| formula | space group | case | functional | remark | result | experiment |
|---|---|---|---|---|---|---|
| Ni (nickel) | - | - | r²SCAN+D3 | - | spin contribution to the Ni magnetic moment 0.80 Bohr magnetons | ordered moment = 0.6 μB (for Ni, reduced to saturation at 0 K) |
| monoclinic TaNi₃ | - | - | DFT-HSE06 | - | spin contribution to the Ni magnetic moment 0.00 Bohr magnetons | - |
| pyrite-type NiSe2 | Pa-3 | - | r²SCAN0 | - | spin contribution to the Ni magnetic moment 1.59 Bohr magnetons | - |
| Heusler Ni₂MnSn | - | - | r²SCAN+D3 | - | spin contribution to the Ni magnetic moment 0.29 Bohr magnetons; spin contribution to the Mn magnetic moment 3.81 Bohr magnetons | - |
| Ba₂NiWO₆ (barium nickel tungstate) | Fm3̄m | - | PBE+D3 | - | spin contribution to the Ni magnetic moment 1.56 Bohr magnetons | ordered moment = 2.3 μB (perovskite, for Ni, neutron diffraction) |
| polydymite (trinickel tetrasulfide) | - | - | DFT-PBE | - | spin contribution to the Ni magnetic moment 0.00 Bohr magnetons | - |
| wolframite nickel tungstate | - | - | vdW-DF2 | - | spin contribution to the Ni magnetic moment 1.54 Bohr magnetons | ordered moment = 2.25 μB (single crystal, for Ni, single-crystal neutron diffraction) |
| NiTa₂O₆ (nickel tantalate) | P4₂/mnm | based on the r²SCAN + U crystal structure | r²SCAN with its own U and V | - | spin contribution to the Ni magnetic moment 1.77 Bohr magnetons | ordered moment = 1.6 μB (for Ni, 1.5 K, neutron powder diffraction) |
| infinite-layer LaNiO₂ | - | - | DFT (LDA) | - | spin contribution to the Ni magnetic moment 0.36 Bohr magnetons | - |
| NiCr₂O₄ (nickel chromite) | Fd3̄m | - | DFT-r2SCAN | - | spin contribution to the Ni magnetic moment 1.58 Bohr magnetons | NiCr2O4 (Fddd): ordered moment = 1.83 μB (for Ni, 2 K, neutron powder diffraction) |
| ilmenite nickel titanate | - | - | PBE+D3 | D3 may have made this false | spin contribution to the Ni magnetic moment 1.49 Bohr magnetons | ordered moment = 2.2 μB (trigonal, for Ni, 4.2 K) |
| tetragonal trinickel phosphide | - | - | BEEF-vdW | - | spin contribution to the Ni magnetic moment 0.00 Bohr magnetons | - |
| Ni3S2 | R32 | - | DFT-r2SCAN | - | spin contribution to the Ni magnetic moment 0.00 Bohr magnetons | - |
| Heusler Ni₂HfAl | - | - | optB88-vdW | - | spin contribution to the Ni magnetic moment 0.00 Bohr magnetons | - |
| Li₃NiCoMnO₆ | C2 | - | rev-vdW-DF2 | - | spin contribution to the Ni magnetic moment 1.42 Bohr magnetons; spin contribution to the Mn magnetic moment 2.41 Bohr magnetons | - |
| perovskite potassium nickel trifluoride | - | - | PBE+D3 | - | spin contribution to the Ni magnetic moment 1.55 Bohr magnetons | ordered moment = 2.2 μB (perovskite, for Ni) |
| Ni₃TeO₆ (nickel orthotellurate) | R3 | - | PBE+U | - | spin contribution to the Ni magnetic moment 1.72 Bohr magnetons | ordered moment = 2.03 μB (for Ni, neutron powder diffraction) |
| rutile-type nickel fluoride | - | - | PBE+U | - | spin contribution to the Ni magnetic moment 1.76 Bohr magnetons | ordered moment = 2 μB (tetragonal, for Ni, 23 K) |
| inverse spinel nickel ferrite | Imma | - | DFT-PBEsol | - | spin contribution to the Ni magnetic moment 1.33 Bohr magnetons | NiFe2O4 (inverse spinel, Fd-3m): ordered moment = 2.22 μB (for Ni, octahedral B site, neutron diffraction) |
| CdCl2-type NiCl2 | R-3m | - | vdW-DF3-opt2 | - | spin contribution to the Ni magnetic moment 1.44 Bohr magnetons | ordered moment = 2.11 μB (for Ni) |
| gamma′-Ni3Al | Pm-3m | - | revPBE+D3 | - | spin contribution to the Ni magnetic moment 0.27 Bohr magnetons | ordered moment = 0.075 μB (cubic Cu3Au type (L1_2), for Ni, magnetisation) |
| Ni3V2O8 | Cmce | - | MS2 | - | spin contribution to the Ni magnetic moment 1.58 Bohr magnetons | ordered moment = 2.28 μB (single crystal, for Ni, 0.1 K, single-crystal neutron diffraction) |
| Ni2P | P-62m | - | LAK | - | spin contribution to the Ni magnetic moment 0.00 Bohr magnetons | - |
| NiPS₃ (nickel phosphorus trisulfide) | C2/m | - | revPBE+D3 | D3 may have made this false | spin contribution to the Ni magnetic moment 1.12 Bohr magnetons | ordered moment = 1.05 μB (monoclinic layered honeycomb, for Ni, quoted from earlier experiment) |
| Ni₂TiAl | Fm3̄m | - | DFT (LDA) | - | spin contribution to the Ni magnetic moment 0.00 Bohr magnetons | - |
| PrNi₅ | P6/mmm | - | r²SCAN+rVV10 | 4f moments left out | spin contribution to the Ni magnetic moment 0.49 Bohr magnetons | - |
| C16 Zr₂Ni | I4/mcm | - | DFT-r2SCAN | - | spin contribution to the Ni magnetic moment 0.00 Bohr magnetons | - |
| pyrite-type nickel disulfide | - | - | r²SCANh | - | spin contribution to the Ni magnetic moment 1.46 Bohr magnetons | ordered moment = 1.17 μB (for Ni) |
| α-nickel(II) sulfide | P6₃/mmc | - | DFT-r2SCAN | - | spin contribution to the Ni magnetic moment 1.21 Bohr magnetons | ordered moment = 1.66 μB (NiAs type, for Ni, 4.2 K, neutron diffraction) |
| BaNiF₄ (barium nickel fluoride) | Cmc2₁ | - | PBE0 | - | spin contribution to the Ni magnetic moment 1.74 Bohr magnetons | ordered moment = 2 μB (for Ni, approximate, moments along b) |
| dwornikite (NiSO₄·H₂O) | - | - | rev-vdW-DF2 | - | spin contribution to the Ni magnetic moment 1.58 Bohr magnetons | - |
| NiSO4 | Cmcm | - | revPBE+D3 | D3 may have made this false | spin contribution to the Ni magnetic moment 1.60 Bohr magnetons | ordered moment = 2.1 μB (CrVO4 type, for Ni, neutron diffraction) |